{"formula": "SnNiAuPd", "sg": "P3m1, trigonal", "xc": "GGA-PBEsol", "lowest zone-center optical phonon frequency (negative if imaginary) [1/cm]": 97.44, "phonon-limited in-plane resistivity ρ_ab at 300 K [μΩ cm]": 14.42, "ρ_c (phonon-limited, 300 K) [μΩ cm]": 20.56, "electron-phonon coupling parameter": 0.333, "average distance an electron travels between collisions at 300 K [nm]": 8.133}
{"formula": "Zn3PbS4", "sg": "I-42m, tetragonal", "xc": "r²SCAN", "average electron effective mass [m_0]": 0.36}
{"formula": "AuNiPdTi", "sg": "I-4m2, tetragonal", "xc": "optPBE-vdW", "(ρλ)_ab [10⁻¹⁶ Ω m²]": 15.90, "(ρλ)_c [10⁻¹⁶ Ω m²]": 13.02}
{"formula": "CH4", "sg": "C2/c, monoclinic", "case": "at 8 GPa", "xc": "rVV10", "remark": "without LO-TO splitting", "highest-frequency Γ mode without LO–TO splitting [1/cm]": 3169}
{"formula": "Mg2Rh6Ca3Sr", "sg": "R3m, rhombohedral", "xc": "PBEsol+DMFT", "largest local d moment surviving at long times in the paramagnet [μB]": 0.103, "largest instantaneous d-shell moment m_inst [μB]": 1.062, "effective mass enhancement": 1.197}
{"formula": "MgAg2SiTe4", "sg": "I-4", "xc": "GGA-PBEsol", "hole effective mass (harmonic mean over directions) [m_0]": 0.250, "isotropic shear modulus μ (Hill approximation) [GPa]": 14.12, "Young's modulus E in the Hill approximation [GPa]": 38.44, "elastic constant C11 [GPa]": 58.22, "elastic constant C12 [GPa]": 39.08}
{"formula": "α-N", "sg": "Pa-3, cubic", "case": "at 3 GPa", "xc": "DD-RSH-CAM", "calculated smallest direct gap [eV]": 14.07, "measured": "N2 (Pa-3): optical gap 8.5 eV (film, 6 K, VUV absorption)"}
{"formula": "rhombohedral LaGaO3", "sg": "R-3c", "case": "-3% uniaxial strain along [0001]", "xc": "DD-RSH-CAM", "calculated bandgap energy [eV]": 6.58, "measured": "unstrained LaGaO3 (orthorhombic perovskite, Pnma): band gap 4.4 eV"}
{"formula": "SnInIr2", "sg": "P4/mmm, tetragonal", "xc": "LAK", "calculated bandgap energy [eV]": 0.00}
{"formula": "InAg2Pt", "sg": "I-4m2, tetragonal", "xc": "LDA", "remark": "doubtful: it relaxed to a cell whose proportions differ from the given one's by over 8%", "formation energy from the elements [eV/atom]": -0.20}
{"formula": "WC-type TaN", "case": "+0.75% biaxial strain in the (10-10) plane", "xc": "r²SCAN", "remark": "without LO-TO splitting", "highest-frequency Γ mode without LO–TO splitting [1/cm]": 530}
{"formula": "In2Tl3I5", "sg": "C2/m, monoclinic", "xc": "GGA-PBEsol", "formation energy from the elements [eV/atom]": -0.66}
{"formula": "La3Cs3S3Te2Se", "sg": "Cm, monoclinic", "xc": "PBEsol+D3(BJ)", "calculated smallest direct gap [eV]": 1.887}
{"formula": "cubic BN", "case": "+1.5% shear strain between [110] and [001]", "xc": "GGA-PBEsol", "lowest zone-center optical phonon frequency (negative if imaginary) [1/cm]": 1027}
{"formula": "PtMgSrGe2", "sg": "I-4m2, tetragonal", "case": "+2.25% biaxial strain in the (001) plane, other dimensions held", "xc": "HSE", "density of states within about 0.2 eV of the Fermi energy [states/eV per atom]": 0.292, "elastic strain energy [meV/atom]": 10.51, "⟨σ_∥⟩ (tension positive) [GPa]": 3.427}
{"formula": "GaTlO2Cl2", "sg": "C2/c, monoclinic", "xc": "LDA", "atomic volume [A^3/atom]": 17.8}
{"formula": "Ba2Zn3CdO6", "sg": "C2", "xc": "evGW0@r2SCAN", "calculated smallest direct gap [eV]": 2.807}
{"formula": "MoWVSi6", "sg": "Fmm2, orthorhombic", "xc": "GGA-PBEsol", "bulk resistivity at room temperature [μΩ cm]": 20.4}
{"formula": "YLa2Sc", "sg": "P4/mmm, tetragonal", "xc": "LDA", "density of states within about 0.2 eV of the Fermi energy [states/eV per atom]": 1.384, "⟨v_F⟩ [10⁵ m/s]": 3.044}
{"formula": "Sc2Te3", "sg": "P-3m1", "xc": "mBEEF", "calculated smallest direct gap [eV]": 1.473}
{"formula": "TaGe2", "sg": "I4/mcm, tetragonal", "xc": "vdW-DF3-opt2", "calculated bandgap energy [eV]": 0.00, "measured": "TaGe2 (phase not stated): band gap 0 eV (metallic, no gap)"}
{"formula": "NbLaPb2O6", "sg": "I4/m, tetragonal", "xc": "HLE16", "hole effective mass (harmonic mean over directions) [m_0]": 0.891}
{"formula": "AlMgY", "sg": "Imma, orthorhombic", "xc": "optB88-vdW", "atomic volume [A^3/atom]": 22.5}
{"formula": "NiRh4", "sg": "Immm, orthorhombic", "xc": "r²SCAN", "remark": "without LO-TO splitting", "highest-frequency Γ mode without LO–TO splitting [1/cm]": 228}
{"formula": "NiFe2W", "sg": "I4/mmm, tetragonal", "xc": "PET-OMat-S (machine-learned potential)", "bulk modulus B_0 [GPa]": 180}
{"formula": "PtV", "sg": "P4/nmm, tetragonal", "xc": "WC", "atomic volume [A^3/atom]": 14.3, "measured": "PtV (P4/mmm): volume 14.08 Å³/atom (diffraction)"}
{"formula": "HfSSe", "sg": "P3m1, trigonal", "case": "-2% biaxial strain in the (0001) plane", "xc": "PET-OMAD-S+D3(BJ) (machine-learned potential)", "elastic strain energy [meV/atom]": 7.670, "⟨σ_∥⟩ (tension positive) [GPa]": -2.970}
{"formula": "Tl2SBr6", "sg": "Fm-3m, cubic", "xc": "LC-ωPBE", "Poisson's ratio ν_H in the Hill approximation": 0.262, "isotropic aggregate V_P [km s⁻¹]": 2.176, "shear sound speed (polycrystalline) [km s⁻¹]": 1.236, "Debye temperature (elastic) [K]": 131.2}
{"formula": "HfY2MgO6", "sg": "R-3, rhombohedral", "case": "on the lattice of MgLa2HfO6", "xc": "r²SCAN", "mean distance to the closest neighbouring atom [angstrom]": 2.131, "average Y-site bond length (3 nearest neighbors) [angstrom]": 2.251}
{"formula": "Cu2SnSiAs4", "sg": "I-42m", "xc": "HISS", "density of states within about 0.4 eV of the Fermi energy [states/eV per atom]": 0.257}
{"formula": "SnS2", "sg": "R-3m, rhombohedral", "xc": "r2SCAN+D3(BJ)", "remark": "doubtful", "directionally averaged lattice thermal conductivity κ_L at 300 K [W/(m K)]": 9.881, "κ_ph(300 K) perpendicular to the c axis [W/(m K)]": 14.33, "c-axis component of the lattice thermal conductivity tensor at 300 K [W/(m K)]": 0.991, "isotopically pure lattice thermal conductivity κ_pure at 300 K, averaged over x, y and z [W/(m K)]": 10.12, "measured": "SnS2 (P-3m1): thermal conductivity 3.45 W/(m K) (nanostructure, 16 nm, in the basal plane, 295 K, microfabricated thermoelectric measurement platform)"}
{"formula": "Pt2YSc", "sg": "P4/mmm, tetragonal", "xc": "r2SCAN+SOC", "atomic volume [A^3/atom]": 19.3}